First-principles data

With DFT-PBEsol, we obtain for cotunnite-type CaH2 a calculated band gap of 2.8 eV. With HSE06@PBE, we obtain for ordered GeS0.25Se0.5Te0.25 (Pm, monoclinic) ((001) biaxial strain, ε = -0.5%) a calculated band gap of 0.9 eV. Calculations on ordered InSe0.5S0.5 (P-6m2, hexagonal) with HSE06@PBE yield a calculated band gap of 1.2 eV. With DFT-PBEsol, we obtain for ordered InP0.5Sb0.5 (P3m1, trigonal) ((10-10) biaxial strain, ε = -3.6%) a calculated band gap of 0.0 eV. With HSE06@PBE, we obtain for TaNbO5 (Pmn21) (+1.5% biaxial strain in the (001) plane) a calculated band gap of 4.1 eV. Calculations on a nanosheet of SnSSe with DFT-HSE06 yield a calculated band gap of 1.7 eV. Calculations on Ga4PAs2Sb (I-42m) with DFT-HSE06 yield a calculated band gap of 1.4 eV. Measurements on Cd0.25Zn0.75S (alloy, P63mc) find a band gap of 3.2 eV (film, optical absorption). Calculations on ordered Cd0.25Zn0.75S (P-43m, cubic) (lattice fixed to that of CdZn3Se4) with r2SCAN0 yield a calculated band gap of 3.4 eV. With HSE06@PBE, we obtain for Sn2HfS6 (P-3m1, trigonal) a calculated band gap of 2.1 eV. With DFT-PBEsol, we obtain for a nanosheet of MoS2 a calculated band gap of 1.8 eV. Calculations on K2WO4 (C2/m, monoclinic) (6 GPa) with r2SCANh yield a calculated band gap of 6.4 eV. With HSE06@PBE, we obtain for ordered Al0.5InGa0.5O3 (R3, rhombohedral) a calculated band gap of 3.4 eV. Calculations on Co2SiO4 (Fd-3m) with DFT-PBE yield a calculated band gap of 0.0 eV. When MoSSe (P3m1) is measured, the optical gap is 1.78 eV (film, 1 layer, 0 K, photoluminescence of the neutral exciton). With DFT-HSE06, we obtain for MoSSe (P63mc) a calculated band gap of 1.2 eV. Calculations on ordered Hf0.5Zr0.5Nb2N3 (C2/m, monoclinic) with DFT (LDA) yield a calculated band gap of 0.0 eV. Experiment gives IrSn2 (Fm-3m) a band gap of 0 eV (a metal, no gap). Calculations on IrSn2 (Fm-3m, cubic) with rev-vdW-DF2 yield a calculated band gap of 0.0 eV.